Benchmark for K2SbCl3F2 (P212121)

Volume
- calculated, r2SCAN: 25.01 Å³/atom
- expt.: 24.95 Å³/atom (296 K, diffraction)